Computed values

[MACE-MPA-0 (machine-learned potential)] HgZnSeTe (space group P2): volume = 27 Å³ per atom
[PBE0@PBE] MoO3 (molybdenum oxide), 2D form, in-plane strain: +1.5%, biaxial: ionization potential = 10.1 eV
[PET-OMat-S (machine-learned potential)] WZrC2 (space group R-3m): volume = 12 Å³ per atom
[SevenNet-0 (machine-learned potential)] K3SbNb2O9 (space group P4/mmm): volume = 13 Å³ per atom
[r2SCAN meta-GGA] SnSi5 (tin silicide) (space group P3m1): elastic Debye temperature = 492.9 K
[DFT (PBEsol)] CsO (cesium oxide) (space group Immm), uniaxially strained by +3% along [001], zero transverse strain: calculated band gap = 1.7 eV
[DFT (PBEsol)] Y-Zn compound Y2Zn17 (space group R-3m), +2.4% uniaxial strain parallel to [0001]: lattice constant a = 8.772 Å, lattice constant c = 13.19 Å, density = 7.307 g/cm³, mean distance to the nearest neighbour = 2.606 Å, shortest distance from Y to its first shell of neighbours = 3.097 Å, longest distance from Y to its first shell of neighbours = 3.425 Å [observed: unstrained Y2Zn17 (R-3m): a = 8.971, c = 13.139 Å (single crystal, single-crystal diffraction)]
[PET-OMAD-S (machine-learned potential)] InAl5N3P3 (space group P3m1): lowest optical phonon at the zone centre (negative if imaginary) = 46.88 cm⁻¹
[r2SCAN meta-GGA] MgHgZnTe3 (magnesium mercury zinc telluride) (space group Cm): formation energy = -0.6 eV per atom
[DFT (PBE)] NbO2 (niobium oxide) (space group I41/amd): density of states within about 0.2 eV of the Fermi level = 0.243 states/eV per atom
[MACE-MPA-0 (machine-learned potential)] Gd-Ni compound GdNi5 (space group P6/mmm), uniaxially strained by +3% along [11-20], zero transverse strain: energy relative to the unstrained cell = 8.546 meV/atom, uniaxial stress, positive in tension = 6.348 GPa
[DFT (PBEsol)] Ba2ZrTiO6 (barium zirconium titanium oxide) (space group Amm2): mean electron effective mass = 0.67 electron masses
[rev-vdW-DF2] hexagonal BN, -4.5% equibiaxial strain in (0001), other strain components zero: energy relative to the unstrained cell = 137.8 meV/atom, mean in-plane stress, positive in tension = -60.34 GPa
[r2SCAN meta-GGA] TiSnSe2Te2, 2D form (remark: doubtful): work function = 5.5 eV
[DFT (PBEsol)] thortveitite-type Mg2As2O7, +1.6% uniaxial strain parallel to [100]: longest distance from Mg to its first shell of neighbours = 2.198 Å, mean transverse strain = -0.471 %
[r2SCAN+D3(BJ)] TaMoSe2Te2 (space group P3m1): density = 8.020 g/cm³, mean distance to the nearest neighbour = 2.629 Å, lattice constant a = 3.493 Å, lattice constant c = 13.52 Å, mean distance from the Mo site to its 6 nearest neighbours = 2.640 Å
[DFT (PBEsol)] GeSSe (space group Imma): density of states within about 0.4 eV of the Fermi level = 0.257 states/eV per atom
[DFT (PBEsol)] V-Re-Sn compound VRe2Sn (space group Ama2): density of states at the Fermi level = 0.847 states/eV per atom
[RPBE] double perovskite Ba2YNbO6, +1% equibiaxial strain in (111), other strain components zero: energy relative to the unstrained cell = 2.404 meV/atom, mean in-plane stress, positive in tension = 2.717 GPa
[revPBE] La-Y-Au-Bi compound LaYAu2Bi4 (space group P4mm), -1% uniaxial strain parallel to [100]: density of states within about 0.2 eV of the Fermi level = 0.384 states/eV per atom
[DFT (PBE)] HfPtSi2 (hafnium platinum silicide) (space group Pmn21), +3% equibiaxial strain in (100), other strain components zero: density of states within about 0.2 eV of the Fermi level = 0.281 states/eV per atom, energy relative to the unstrained cell = 23.80 meV/atom, mean in-plane stress, positive in tension = 4.309 GPa
[MACE-MPA-0 (machine-learned potential)] Li-Ga compound LiGa (space group Fd-3m) (remark: without LO-TO splitting): highest zone-center phonon frequency = 338 cm⁻¹
[DFT (PBEsol)] GaAl3O6 (gallium aluminum oxide) (space group R-3), +1.5% uniaxial strain parallel to [0001]: volume = 10 Å³ per atom
[DFT (PBEsol)] TaNbTe8 (tantalum niobium telluride) (space group P422): bulk modulus = 39 GPa
[HSE06 hybrid DFT] CdHgTe2 (cadmium mercury telluride) (space group Pmn21): calculated band gap = 0.4 eV
[SevenNet-0 (machine-learned potential)] HgZnTe2 (mercury zinc telluride) (space group P3m1): lowest optical phonon at the zone centre (negative if imaginary) = 29.83 cm⁻¹
[r2SCAN meta-GGA] HfTiSi2 (space group Cmmm), at 20 GPa (remark: doubtful): mean Fermi velocity = 4.955 10⁵ m/s
[HSE06@PBE] Rb2AgSbO4 (space group P21/m), using the Rb2AgAsO4 cell parameters: calculated band gap = 2.4 eV
[DFT (PBE)] K4As3 (potassium arsenide) (space group Cmcm): formation energy = -0.4 eV per atom
[DFT (PBEsol)] GaInO3 (gallium indium oxide) (space group R32): calculated band gap = 1.6 eV [observed: GaInO3 (β-Ga2O3 type, C2/m): band gap 3.3 eV (approximate)]
[AM05] SC16 AlAs: lowest optical phonon at the zone centre (negative if imaginary) = 83.42 cm⁻¹
[r2SCAN+rVV10] Ti4S4Te3Se, sheet (remark: doubtful): work function = 4.8 eV